Calculated properties

## Sc2YN3 (Immm)
PBEsol results
lattice parameter along the a axis: 3.247 angstrom
b lattice parameter: 4.625 angstrom
lattice constant c: 9.766 angstrom
theoretical density: 5.001 g/cm3
average nearest-neighbour interatomic distance: 2.253 angstrom
min. Sc–1NN distance: 2.224 angstrom

## double perovskite Ba2FeMoO6 (Fm-3m), +0.75% uniaxial strain along [111]
PBEsol results
lattice parameter along the a axis: 8.054 angstrom
theoretical density: 6.644 g/cm3
average nearest-neighbour interatomic distance: 2.139 angstrom
min. Ba–1NN distance: 2.839 angstrom
d_max from Ba to its first coordination shell: 2.858 angstrom
mean lateral strain ε_lat: -0.182 %
experiment: unstrained Ba2FeMoO6 (double perovskite, Fm-3m): a = 8.06 Å

## AlB2As3 (P-6m2)
PBE+D3(BJ) results
lattice parameter along the a axis: 3.387 angstrom
lattice constant c: 21.18 angstrom
theoretical density: 4.314 g/cm3
average nearest-neighbour interatomic distance: 2.095 angstrom

## Mo2W (C2/m), biaxially strained by -1% in the (001) plane
PBEsol results
lattice parameter along the a axis: 9.317 angstrom
b lattice parameter: 4.395 angstrom
lattice constant c: 5.442 angstrom
theoretical density: 13.62 g/cm3
average nearest-neighbour interatomic distance: 2.689 angstrom
min. W–1NN distance: 2.688 angstrom

## Ba2CoSi2O7 (P-421m), no spin
PBEsol results
lattice parameter along the a axis: 8.362 angstrom
lattice constant c: 5.188 angstrom
theoretical density: 4.593 g/cm3
average nearest-neighbour interatomic distance: 1.817 angstrom
experiment: Ba2CoSi2O7 (P-421m): a = 8.171, c = 5.337 Å (293 K, diffraction)

## AlBi2Pd3I2 (I-4m2), pressure: 4.5 GPa
PBE+D3(BJ) results
lattice parameter along the a axis: 3.666 angstrom
lattice constant c: 27.12 angstrom
theoretical density: 9.277 g/cm3
average nearest-neighbour interatomic distance: 2.788 angstrom
min. I–1NN distance: 3.063 angstrom
d_max from I to its first coordination shell: 3.063 angstrom

## Mn2CrLi2O7 (P-1)
PBE+U results
lattice parameter along the a axis: 5.987 angstrom
b lattice parameter: 6.515 angstrom
lattice constant c: 7.684 angstrom

## Cs6AuCuO2 (P-6m2)
PBEsol results
lattice parameter along the a axis: 7.735 angstrom
theoretical density: 5.016 g/cm3
average nearest-neighbour interatomic distance: 2.981 angstrom
min. Cs–1NN distance: 2.759 angstrom
d_max from Cs to its first coordination shell: 2.759 angstrom

## GeY2S4 (I-4m2), +0.75% uniaxial strain along [001]
PBE results
lattice parameter along the a axis: 5.497 angstrom
lattice constant c: 11.08 angstrom
theoretical density: 3.756 g/cm3
average nearest-neighbour interatomic distance: 2.723 angstrom
min. S–1NN distance: 2.714 angstrom
d_max from S to its first coordination shell: 2.818 angstrom

## CoIrRu (P3m1)
PBEsol results
lattice parameter along the a axis: 2.642 angstrom
lattice constant c: 6.326 angstrom
theoretical density: 15.29 g/cm3
average nearest-neighbour interatomic distance: 2.555 angstrom
min. Co–1NN distance: 2.536 angstrom
d_max from Co to its first coordination shell: 2.642 angstrom

## Ge2SSe (P21/m), -1.5% uniaxial strain along [010]
rev-vdW-DF2 results
lattice parameter along the a axis: 4.420 angstrom
b lattice parameter: 3.731 angstrom
lattice constant c: 10.75 angstrom
theoretical density: 4.802 g/cm3
average nearest-neighbour interatomic distance: 2.492 angstrom
min. Se–1NN distance: 2.572 angstrom

## MnCr2Bi3O9 (Cmc21)
PBE+U results
lattice parameter along the a axis: 11.28 angstrom
b lattice parameter: 6.254 angstrom
lattice constant c: 12.10 angstrom

## CrSBr (Pmmn), spins ferromagnetic
rev-vdW-DF2 results
lattice parameter along the a axis: 3.522 angstrom
b lattice parameter: 4.708 angstrom
lattice constant c: 7.978 angstrom
theoretical density: 4.116 g/cm3
average nearest-neighbour interatomic distance: 2.422 angstrom
experiment: CrSBr (Pmmn): density = 4.099 g/cm³ (single crystal, 294 K, X-ray density, single-crystal X-ray diffraction); CrSBr (orthorhombic layered, Pmmn): a = 3.511, b = 4.746, c = 7.916 Å (10 K, quoted from earlier measurement, on the paper's own axes)

## GeSi2O6 (C2), biaxially strained by +2% in the (001) plane
PBEsol results
lattice parameter along the a axis: 8.843 angstrom
b lattice parameter: 5.025 angstrom
lattice constant c: 5.475 angstrom
theoretical density: 3.069 g/cm3
average nearest-neighbour interatomic distance: 1.639 angstrom
min. O–1NN distance: 1.623 angstrom

## WNbO4 (Cmmm), +0.8% uniaxial deformation along [010]
PBEsol results
lattice parameter along the a axis: 6.984 angstrom
b lattice parameter: 7.099 angstrom
lattice constant c: 2.756 angstrom
theoretical density: 8.282 g/cm3
average nearest-neighbour interatomic distance: 1.999 angstrom
min. Nb–1NN distance: 2.041 angstrom

## InAuO (Cmme)
r²SCAN results
lattice parameter along the a axis: 6.159 angstrom
b lattice parameter: 8.423 angstrom
lattice constant c: 4.714 angstrom
theoretical density: 8.902 g/cm3
average nearest-neighbour interatomic distance: 2.133 angstrom
min. In–1NN distance: 2.349 angstrom

## Ba2Ge3 (Imm2)
PBEsol results
lattice parameter along the a axis: 4.086 angstrom
b lattice parameter: 9.368 angstrom
lattice constant c: 8.122 angstrom
theoretical density: 5.262 g/cm3
average nearest-neighbour interatomic distance: 2.829 angstrom

## AlBN2 (Pm), biaxially strained by +2.4% in the (001) plane
rev-vdW-DF2 results
lattice parameter along the a axis: 3.209 angstrom
b lattice parameter: 2.862 angstrom
lattice constant c: 4.388 angstrom
theoretical density: 2.773 g/cm3
average nearest-neighbour interatomic distance: 1.546 angstrom
min. B–1NN distance: 1.376 angstrom

## SnZnPAs (I212121), +0.75% uniaxial deformation along [001]
PBEsol results
lattice parameter along the a axis: 5.695 angstrom
b lattice parameter: 5.724 angstrom
lattice constant c: 11.60 angstrom
theoretical density: 5.092 g/cm3
average nearest-neighbour interatomic distance: 2.430 angstrom
min. As–1NN distance: 2.451 angstrom

## Hf2ZrV (Imm2), -1% biaxial strain in the (001) plane
PBE results
lattice parameter along the a axis: 3.347 angstrom
b lattice parameter: 9.745 angstrom
lattice constant c: 5.007 angstrom
theoretical density: 10.15 g/cm3
average nearest-neighbour interatomic distance: 2.796 angstrom
min. Hf–1NN distance: 2.776 angstrom

## HgCuAg (Imma)
PBEsol results
lattice parameter along the a axis: 5.066 angstrom
b lattice parameter: 5.586 angstrom
lattice constant c: 7.138 angstrom
theoretical density: 12.23 g/cm3
average nearest-neighbour interatomic distance: 2.674 angstrom

## Zr4CP4 (I4/mmm)
PBEsol results
lattice parameter along the a axis: 4.586 angstrom
lattice constant c: 20.18 angstrom
theoretical density: 3.920 g/cm3
average nearest-neighbour interatomic distance: 2.438 angstrom

## SrHF (strontium hydride fluoride) (F-43m)
PBEsol results
lattice parameter along the a axis: 5.772 angstrom
theoretical density: 3.718 g/cm3
average nearest-neighbour interatomic distance: 2.499 angstrom

## InGaN2 (R3m)
PBE results
lattice parameter along the a axis: 3.394 angstrom
lattice constant c: 16.73 angstrom
theoretical density: 6.343 g/cm3
average nearest-neighbour interatomic distance: 2.016 angstrom

## NiCdAg3Se4 (P-43m), ferromagnetic
PBE results
lattice parameter along the a axis: 6.108 angstrom
theoretical density: 5.907 g/cm3
average nearest-neighbour interatomic distance: 2.567 angstrom

## LiBaF3 (Pm-3m)
PBEsol results
lattice parameter along the a axis: 3.955 angstrom
theoretical density: 5.403 g/cm3
average nearest-neighbour interatomic distance: 2.141 angstrom
min. F–1NN distance: 1.977 angstrom
d_max from F to its first coordination shell: 1.977 angstrom
experiment: a = 4 Å (perovskite), density = 5.2 g/cm³

## AlGaY2N4 (P2/m)
PBEsol results
lattice parameter along the a axis: 5.430 angstrom
b lattice parameter: 3.234 angstrom
lattice constant c: 5.614 angstrom
theoretical density: 5.937 g/cm3
average nearest-neighbour interatomic distance: 2.211 angstrom

## SnSSe (P3m1), +1.6% biaxial strain in the (0001) plane
PBE+D3(BJ) results
lattice parameter along the a axis: 3.806 angstrom
lattice constant c: 23.40 angstrom
theoretical density: 5.199 g/cm3
average nearest-neighbour interatomic distance: 2.662 angstrom
min. Sn–1NN distance: 2.616 angstrom
d_max from Sn to its first coordination shell: 2.723 angstrom

## TiCuRbN2 (P-4m2)
PBEsol results
lattice parameter along the a axis: 3.568 angstrom
lattice constant c: 6.431 angstrom
theoretical density: 4.561 g/cm3
average nearest-neighbour interatomic distance: 2.189 angstrom
min. Ti–1NN distance: 2.011 angstrom
d_max from Ti to its first coordination shell: 2.011 angstrom

## Y2OTe2 (P-6m2), -2% uniaxial strain along [0001]
r²SCAN results
lattice parameter along the a axis: 4.014 angstrom
lattice constant c: 9.813 angstrom
theoretical density: 5.445 g/cm3
average nearest-neighbour interatomic distance: 2.723 angstrom
min. Te–1NN distance: 2.994 angstrom
d_max from Te to its first coordination shell: 3.011 angstrom

## NbTaLiAgO6 (R3), -2% uniaxial deformation along [0001]
PBE results
lattice parameter along the a axis: 5.460 angstrom
lattice constant c: 13.78 angstrom
theoretical density: 6.787 g/cm3
average nearest-neighbour interatomic distance: 1.985 angstrom
min. Li–1NN distance: 2.179 angstrom
d_max from Li to its first coordination shell: 2.314 angstrom

## Ca2Sn (Pnma)
PBE results
lattice parameter along the a axis: 7.804 angstrom
b lattice parameter: 5.131 angstrom
lattice constant c: 9.600 angstrom
theoretical density: 3.437 g/cm3
average nearest-neighbour interatomic distance: 3.223 angstrom
min. Sn–1NN distance: 3.160 angstrom
experiment: a = 7.975, b = 5.044 Å (experimental column, on the paper's own axes), density = 3.47 g/cm³ (single crystal, 273 K)